| formula | symmetry | case | functional | result | experimental value |
|---|---|---|---|---|---|
| K4SeTe | R-3m | - | PBEsol | shear modulus (VRH average) 7.59 GPa; VRH Young's modulus 19.61 GPa; single-crystal elastic constant C11 25.18 GPa; single-crystal elastic constant C12 10.75 GPa; single-crystal elastic constant C13 10.96 GPa | - |
| NiCu<sub>2</sub>Sn | Amm2, #38 | - | SOGGA | formation energy per atom -0.13 eV atom⁻¹ | NiCu2Sn (alloy, Fm-3m): formation enthalpy = -56.39 kJ/mol (298 K, tin solution drop calorimetry) |
| MgCd<sub>2</sub>Hg<sub>2</sub>Se<sub>5</sub> | I-4m2, #119 | - | PBEsol | bulk modulus B 51 GPa | - |
| RbNaCdSe<sub>2</sub> | I-4m2, #119 | same cell size and shape as RbNaCdS<sub>2</sub> | HSE06 | calculated minimum direct energy gap 2.109 eV | - |
| VWB<sub>4</sub> | Immm, #71 | - | HSE06 | formation energy per atom -0.44 eV atom⁻¹ | - |
| BaSrAg<sub>2</sub>P<sub>2</sub> | P-3m1, #164 | -3.6% isotropic strain within the (0001) plane | PET-MAD-S 1.6 (machine-learned potential) | average volume per atom 23.6 Å^3/atom | - |
| Ni<sub>5</sub>Sn | Cmmm, #65 | - | PBEsol | bulk modulus B 203 GPa | - |
| Y<sub>5</sub>AlN<sub>6</sub> | Cmmm, #65 | - | PBEsol | calculated electronic band gap 0.24 eV | - |